Simulation summary

We ran PBE+D3(BJ) on tetragonal copper bismuthate (I4/mmm, no. 139) and found that its volume is 14 Å³ per atom. When Bi2CuO4 (P4/ncc) is measured, the volume is 14.96 Å³/atom (30 K, diffraction).
We ran GGA-PBE on rhombohedral scandium gallium oxide ScGaO$_3$ (R32, no. 155) (in the ScAlO$_3$ lattice) and found that its electron effective mass is 0.49 electron masses.
We ran PET-MAD-S 1.6 (machine-learned potential) on BaTiO3 (Pm-3m) (on the lattice of PbTiO3) and found that its longitudinal speed of sound in a polycrystal is 7.698 km/s, its transverse speed of sound in a polycrystal is 4.527 km/s and its elastic Debye temperature is 649.2 K. Experiment gives unstrained BaTiO3 (P4mm) a longitudinal speed of sound of 5.47 km/s (ceramic, poled, along poling axis) and a transverse speed of sound of 3.16 km/s (ceramic, poled, 90° cut to poling axis).
When tetragonal intermetallic Zr$_2$Cu (I4/mcm, no. 140) is calculated with LDA (remark: doubtful: it includes the strain energy of another functional's geometry), the formation energy is -0.1 eV per atom. As measured, Zr2Cu (I4/mmm) has a formation enthalpy of -33 kJ/mol (by calorimetry).